DFT results

formula; symmetry; expt.; functional; result
orthorhombic I; Cmce; a = 7.258, b = 4.783, c = 9.824 Å (293 K, selected crystallographic value, on the paper's own axes); r²SCANh; "length of lattice vector a 7.711 angstrom; unit-cell parameter b 4.664 angstrom; c 9.905 angstrom"
Heusler GaMnRu2; Fm-3m, No. 225; a = 5.992 Å (L21, 298 K); optB86b-vdW; length of lattice vector a 5.951 angstrom
CaTe2O5; P21/c, No. 14; -; B3LYP; "length of lattice vector a 9.791 angstrom; unit-cell parameter b 5.953 angstrom; c 11.118 angstrom; β angle 113.34 °"
Rb3Sb2Br9; P-3m1; a = 7.939, c = 9.718 Å (diffraction); r²SCAN0; "length of lattice vector a 7.865 angstrom; c 9.666 angstrom"
In3Gd; Pm-3m, No. 221; a = 4.606 Å (powder, 297 K, X-ray diffraction); BEEF-vdW; length of lattice vector a 4.716 angstrom
FeBaF4; Cmc21, No. 36; a = 4.24, b = 14.873, c = 5.834 Å (diffraction, on the paper's own axes); HSE06+D3; "length of lattice vector a 4.259 angstrom; unit-cell parameter b 14.867 angstrom; c 5.709 angstrom"
tetragonal PdS; -; a = 6.443, c = 6.623 Å (tetragonal); DFT-PBE; "length of lattice vector a 6.514 angstrom; c 6.670 angstrom"
Y5Sn3; P63/mcm; a = 8.902, c = 6.536 Å (hexagonal, hP16); DFT-PBEsol; "length of lattice vector a 8.868 angstrom; c 6.477 angstrom"
NaAsS2; P21/c, No. 14; -; DFT-PBE; "length of lattice vector a 5.981 angstrom; unit-cell parameter b 11.742 angstrom; c 5.642 angstrom; β angle 88.90 °"
alpha-Zr; P63/mmc, No. 194; a = 3.232, c = 5.148 Å (α); optB88-vdW; "length of lattice vector a 3.216 angstrom; c 5.156 angstrom"
CsGeB3O7; Pna21; a = 9.542, b = 9.823, c = 7.009 Å (293 K, diffraction, on the paper's own axes); DFT-PBEsol; "length of lattice vector a 9.578 angstrom; unit-cell parameter b 9.840 angstrom; c 7.013 angstrom"
CrCs2O4; Pnma, No. 62; a = 8.363, b = 6.226, c = 11.135 Å (diffraction, on the paper's own axes); revPBE+D3; "length of lattice vector a 8.580 angstrom; unit-cell parameter b 6.423 angstrom; c 11.444 angstrom"
Rb2CO3; P21/c; -; rVV10; "length of lattice vector a 5.903 angstrom; unit-cell parameter b 10.213 angstrom; c 7.125 angstrom; β angle 99.07 °"
body-centered cubic W; -; a = 3.16 Å (bcc, 298 K); BLYP; length of lattice vector a 3.220 angstrom
Cr5Ge3; I4/mcm, No. 140; a = 9.427, c = 4.786 Å (D8m); revPBE; "length of lattice vector a 9.475 angstrom; c 4.809 angstrom"
KOH; P21/c, No. 14; a = 5.947 Å (77 K, neutron powder diffraction, on the paper's own axes); DFT-r2SCAN; "length of lattice vector a 5.612 angstrom; unit-cell parameter b 3.974 angstrom; c 7.856 angstrom; β angle 110.87 °"
1:2 ordered perovskite Ta2MgBa3O9; -; a = 5.782, c = 7.067 Å (trigonal); MS2; "length of lattice vector a 5.764 angstrom; c 7.082 angstrom"
Li3N; P6/mmm; a = 3.648, c = 3.875 Å (α); r²SCAN+rVV10; "length of lattice vector a 3.604 angstrom; c 3.849 angstrom"
K2CuIn3Se6; C2/c; -; AM05; "length of lattice vector a 11.533 angstrom; unit-cell parameter b 11.550 angstrom; c 21.553 angstrom; β angle 97.85 °"
vacancy-ordered double perovskite Rb2TeBr6; Fm-3m, No. 225; a = 10.713 Å (X-ray diffraction); DFT-PBEsol; length of lattice vector a 10.722 angstrom
FeB-type MnB; Pnma, No. 62; a = 5.563, b = 2.977, c = 4.147 Å (300 K, diffraction, on the paper's own axes); vdW-DF-cx; "length of lattice vector a 5.396 angstrom; unit-cell parameter b 2.970 angstrom; c 4.087 angstrom"
C40 TaSi2; -; a = 4.77, c = 6.55 Å (C40); vdW-DF-cx; "length of lattice vector a 4.777 angstrom; c 6.575 angstrom"
scacchite (MnCl2); R-3m; a = 3.686 Å (CdCl2 type); r²SCAN+rVV10; "length of lattice vector a 3.659 angstrom; c 17.454 angstrom"
Mn15Si26; I-42d, No. 122; a = 5.525 Å (298 K); revPBE+D3; "length of lattice vector a 5.402 angstrom; c 63.896 angstrom"